First-principles data

orthorhombic Na2SiS3 (Cmc21), constrained to the Ag2SiS3 lattice by r2SCAN -> lowest ω_opt(Γ) (< 0 if imaginary) -28.65 cm-1, mean clamped-ion dielectric constant 3.696, isotropically averaged refractive index n(λ → ∞) 1.923
cubic Mg4Te3O (P-43m) by SevenNet-0 (machine-learned potential) (remark: without LO-TO splitting) -> ω_max(Γ) 344 cm-1
TiAgZnIn (P4mm) by optB86b-vdW -> mean atomic volume 17.3 Å^3/atom
LiZrRhSi (F-43m) by BEEF-vdW -> K0 145 GPa
trigonal MgZn3SSe3 (P3m1) by DD-RSH-CAM -> calculated band-gap energy 3.37 eV
monoclinic MgZn2PBr3 (Pm) by r2SCAN -> mean atomic volume 27.2 Å^3/atom
monoclinic TiSiN2O (Cc) by r2SCAN (remark: doubtful) -> harmonic average of the effective mass of holes over crystal directions 2.501 m_0
orthorhombic Ca2Pd2Si (Immm), constrained to the La2Pd2Si lattice by r2SCAN -> dimensionless electron–phonon coupling λel-ph 0.467, mean free path of electrons at 300 K 5.988 nm
triclinic zinc metasilicate (P-1) by BEEF-vdW -> formation energy -2.14 eV/atom; vs experiment: ZnSiO3 (phase not stated): formation enthalpy -1260 kJ/mol (298 K)
W3Fe (R-3m) by revTPSS -> mean density of states in a window of roughly ±0.4 eV centred on EF 0.634 states/eV per atom, maximum atom-resolved spin moment 2.067 μ_B
monoclinic Ca2S3O3 (C2) by r2SCAN -> mean atomic volume 17.4 Å^3/atom
monoclinic Zn2SnSeS3 (Cm) by SG4 -> effective mass of electrons 0.20 m_0
tetragonal BaSrCa2P2O (I4mm) by MACE-MPA-0 (machine-learned potential) (remark: without LO-TO splitting) -> ω_max(Γ) 378 cm-1
alpha-NaFeO2-type SrHfN2 (R-3m), +2% (0001) biaxial strain by r2SCAN -> lattice parameter a 3.403 Å, unit-cell edge length c 17.57 Å, density ρ 8.319 g cm⁻³, mean distance to the closest neighbouring atom 2.369 Å, smallest first-neighbour distance of strontium 2.650 Å, longest Sr–X distance (X = first-shell neighbor) 2.650 Å; vs experiment: unstrained SrHfN2 (R-3m): a = 3.345, c = 17.678 Å (powder X-ray diffraction)
hexagonal La2O3 (P-3m1), +1.2% shear strain between [0001] and [11-20] by r2SCAN -> lowest ω_opt(Γ) (< 0 if imaginary) 101.3 cm-1, directionally averaged lattice thermal conductivity κL at 300 K 3.903 W/(m K), in-plane (⊥ c) lattice thermal conductivity at 300 K 4.012 W/(m K), c-axis lattice thermal conductivity at 300 K 3.687 W/(m K), average lattice thermal conductivity of the isotopically pure crystal at 300 K 3.905 W/(m K)
tetragonal Zr2NbAu (P4/mmm) by MACE-MPA-0 (machine-learned potential) -> K0 113 GPa